crystal  symmetry  system  functional  result  expt.
V3Pb2O9  Cc  -  r²SCAN+U  volume expansion upon Li insertion 8.3 %; average lithium insertion voltage 2.16 V; energy of the Li-filled structure relative to competing phases 44 meV/atom; lithium atoms accommodated per host formula unit 1; avg. E_bind per interstitial Li atom 2.16 eV  -
YPtSb  F-43m  -  r²SCAN+rVV10  average volume per atom 24 Å³ per atom  volume = 23.05 Å³/atom (diffraction)
InSbS3  Pnma  (001) surface plane  r²SCAN+rVV10  specific surface energy 0.2 J m⁻²  -
Pd6Ca2P3  P-62m  (31-40) surface plane  r2SCAN  specific surface energy 1.1 J m⁻²  -
Zn15Au2Y2  R-3m  -  r2SCAN  average volume per atom 16 Å³ per atom  -
Na3GdI6  P21/c  -  r²SCAN+rVV10  ΔHf -1.5 eV per atom  -
rock-salt scandium bismuthide  -  -  r2SCAN  average volume per atom 27 Å³ per atom  -
Ti2MgO4  I4_1/a  -  r²SCAN+U  density 3.89 g cm⁻³; ΔE vs. competing phases -13 meV/atom  Ti2MgO4 (spinel, Fd-3m): density = 4.05 g/cm³ (pycnometry)
LiCdVO4  Cmcm  -  r2SCAN  calculated electronic band gap 3.3 eV  -
Bi3TbS6  P2_1/m  -  r²SCAN+rVV10  average volume per atom 25 Å³ per atom  -
ordered Mg0.8Hg0.2S  Cmc2_1  -  r2SCAN  ΔHf -1.4 eV per atom  -
Nb7Zr  R-3m  -  r2SCAN  total magnetic moment per atom 0.0 μB per atom  -
D022-ScAl3  I4/mmm  -  r²SCAN+rVV10  average volume per atom 17 Å³ per atom  -
Cd4OF6  P42/nmc  -  r2SCAN  ΔHf -2.3 eV per atom  -
Ti2Si2O7  C2/m  -  r2SCAN  average volume per atom 11 Å³ per atom  -
WInO4  P-3m1  -  r2SCAN  ΔHf -2.0 eV per atom  -
stannite Cu2HgGeTe4  I-42m  neutral Cu vacancy, Cu-rich  r²SCAN+rVV10  E_form 0.2 eV  -
VSc3O6  R-3  -  r²SCAN+rVV10  average volume per atom 11 Å³ per atom  -
Sn2Rh2Sc  P4/nmm  -  r2SCAN  rms Fermi velocity 4.31 10⁵ m/s; plasma frequency along the a axis 4.08 eV; plasma frequency ωp along b 4.08 eV; plasma frequency ωp along c 3.44 eV  -
ZnHg2Te3  Imm2  -  r²SCAN+rVV10  K0 46 GPa  -
Zn11Mg12GeSe24  Pm  -  HSEsol  average volume per atom 24 Å³ per atom  -
RhScSi  Pnma  (001) surface plane  r²SCAN+rVV10  specific surface energy 2.2 J m⁻²  -
ordered Sn0.5Ge0.5Se  Pmc2_1  -  HSE06  calculated electronic band gap 1.1 eV  -
Sn3Bi2Te6  R-3m  -  the study of doping limits (r²SCAN+rVV10, against HSE06's band edges)  n-type doping limit below the conduction band minimum 0.41 eV; EF − EV at the p-type doping limit -0.20 eV  -